{"compound": "high quartz (silica)", "method": "non-SCC DFTB (tight binding)", "ΔE relative to C2221 [meV atom⁻¹]": -2.91}
{"compound": "β-silicon nitride", "system": "-1% uniaxial strain along [1-100]", "method": "r²SCAN", "harmonic average of the effective mass of holes over crystal directions [m₀]": 1.002, "strain energy [meV atom⁻¹]": 1.105, "uniaxial stress (tension positive) [GPa]": -3.378}
{"compound": "Nb5As6", "space_group": "#193", "method": "PBEsol", "formation enthalpy [eV atom⁻¹]": -0.43}
{"compound": "Zr2MoHfSi4", "space_group": "#6", "method": "r²SCAN", "mean Mo-site bond distance (CN = 7) [Å]": 2.673}
{"compound": "Cr7Ru6C8", "space_group": "#175", "method": "PBE", "maximum atom-resolved spin moment [Bohr magnetons]": 3.690}
{"compound": "GaAlBAs3", "space_group": "#156", "system": "+1.6% biaxial strain in the (0001) plane, other dimensions held", "method": "SevenNet-0 (machine-learned potential)", "remark": "without LO-TO splitting", "top zone-centre optical mode [1/cm]": 528}
{"compound": "Te3MoO12", "space_group": "#123", "method": "PET-MAD-S 1.6 (machine-learned potential)", "remark": "without LO-TO splitting", "top zone-centre optical mode [1/cm]": 977}
{"compound": "TiMoC2", "space_group": "#123", "method": "PBEsol", "Debye characteristic temperature from elastic data [K]": 860.2}
{"compound": "GeSi2N4", "space_group": "Pm", "system": "-1.5% biaxial strain in the (001) plane", "method": "GFN1-xTB (tight binding)", "volume [Å³ per atom]": 11.6}
{"compound": "gamma-germanium nitride", "method": "optB88-vdW", "formation enthalpy [eV atom⁻¹]": 0.02, "experiment": "Ge3N4 (phase not stated): formation enthalpy -63 kJ/mol"}
{"compound": "sphalerite zinc telluride", "system": "+2% biaxial strain in the (111) plane, other dimensions held", "method": "HSE06", "calculated Eg (direct) [eV]": 1.552, "experiment": "unstrained ZnTe (F-43m): band gap 2.26 eV"}
{"compound": "CrNbS4", "space_group": "#65", "system": "+1% uniaxial strain along [001]", "method": "PBEsol", "volume [Å³ per atom]": 18.4}
{"compound": "carbon (C)", "system": "two-dimensional structure, +3% biaxial strain in its plane", "method": "PBEsol", "strain energy [meV atom⁻¹]": 57.27, "average in-plane stress σ2D (+ tensile, − compressive) [N/m]": 10.98}
{"compound": "AgC6", "space_group": "#191", "method": "GFN1-xTB (tight binding)", "volume [Å³ per atom]": 13.3}
{"compound": "cubic HfO2", "space_group": "Fm-3m", "method": "PET-OMat-S (machine-learned potential)", "min. optical phonon freq. at Γ (imag. as negative) [1/cm]": 235.1}
{"compound": "3R-MoSSe", "space_group": "R3m", "system": "-3% biaxial strain in the (0001) plane, other dimensions held", "method": "optB88-vdW", "calculated electronic band gap [eV]": 0.88, "experiment": "MoSSe (Janus 1H monolayer, P3m1): optical gap 1.75 eV (monolayer, 77 K, photoluminescence)"}